| compound | symmetry | system | experiment | functional | remark | result |
|---|---|---|---|---|---|---|
| RbMg4Sb3 | P4/mmm | at 8 GPa | - | vdW-DF2 | - | softest optical mode frequency at q = 0 (negative if unstable) 65.87 cm⁻¹ |
| BaSrC2O6 | Pm | - | - | PBEsol | doubtful | electron effective mass 1.22 m₀ |
| rhombohedral LaAlO3 | R-3c | -3% biaxial strain in the (0001) plane | - | r²SCAN | without LO-TO splitting | highest optical phonon frequency at Γ 831 cm⁻¹ |
| BF2 | No. 14 | at 1 GPa | - | HSE06+D3 | - | calculated minimum direct band gap 6.879 eV |
| Ca3SeC3 | No. 187 | uniaxially strained by -2.25% along [0001] | - | HSE06 | - | calculated bandgap 2.0 eV |
| zincite (ZnO) | - | (11-20) in-plane biaxial strain of -0.8% | unstrained ZnO (P63mc): highest zone-centre phonon = 551.7 cm⁻¹ (single crystal, 10 K, inelastic neutron scattering) | PBEsol | without LO-TO splitting | highest optical phonon frequency at Γ 538 cm⁻¹ |
| In3GaN3As | No. 156 | - | - | PET-OMAD-S (machine-learned potential) | - | enthalpy of formation 0.0 eV/atom |
| Rb4AuCl3 | Pm-3m | - | - | PET-MAD-S 1.6 (machine-learned potential) | - | Hill-averaged shear modulus GH 8.73 GPa; Young's modulus (Voigt–Reuss–Hill average) 21.86 GPa; C11 37.63 GPa; C12 3.25 GPa; C44 5.34 GPa; Voigt-Reuss-Hill Poisson ratio ν_VRH 0.252 |